compound; space group; case; theory; remark; calculated band gap [eV]; expt.
orthorhombic CdHg4Te5; Imm2, orthorhombic; (100) slab, 9.2-Å-thick slab; vdW-DF3-opt1; doubtful: the cells may differ in a second way, such as a distortion that only some of them made, so their differences needn't come from the stated change; 0.7; bulk CdHg4Te5 (alloy, F-43m): band gap 0.15 eV (295 K, standard empirical value)
KAg2PSe4; I-42m; (100) surface, 13.7 Å film; DFT (r2SCAN); -; 1.2; -
V4Mo3; R-3m; (0001) surface, 12.4 Å film; hybrid DFT (HSE06); -; 0.0; -
orthorhombic La4HF3Cl8; Imm2, orthorhombic; -; HSE06+D3; -; 5.5; -
monoclinic As4S3Te3; Cm, monoclinic; two-dimensional crystal, 2 ML; HSE06@PBE; -; 0.5; -
tetragonal Nb3Si2; P4/mbm, tetragonal; (101) slab, 7.7-Å-thick slab; DFT-PBEsol; -; 0.0; -
rhombohedral ScHfP2; R-3m, rhombohedral; (10-10) slab, 6.4-Å-thick slab; DFT-PBEsol; -; 0.0; -
As3Se4; R-3m; -; DFT (LDA); -; 0.0; -
Zr6Al2P; P-62m; (10-10) surface, 19.5 Å film; DFT (r2SCAN); -; 0.0; -
LiPF6; Fm-3m; -; HISS; -; 11.7; -
monoclinic PbCdSn2Se3S; Cm, monoclinic; -; CAM-B3LYP; -; 2.9; -
rhombohedral Rh2Co3; R-3m, rhombohedral; (10-11) slab, 6.7-Å-thick slab; DFT-PBEsol; -; 0.0; -